Ta4Pt5 (#139) was studied in r²SCAN, where its atomic volume equals 16.3 Å³/atom. PdS2 (#58) ((100) biaxial strain, ε = +3.6%) was studied in TM, where its atomic volume equals 18.0 Å³/atom. When unstrained PdS2 (Pbca) is measured, the volume is 18.99 Å³/atom (diffraction). Within GGA-PBEsol, Sr2CrTaO6 (Fm-3m) (spins alternating (111) planes) is found to have an atomic volume of 12.1 Å³/atom. Within r²SCAN, MgMnSe2 (#123) (remark: not the ground state) is found to have an atomic volume of 20.4 Å³/atom.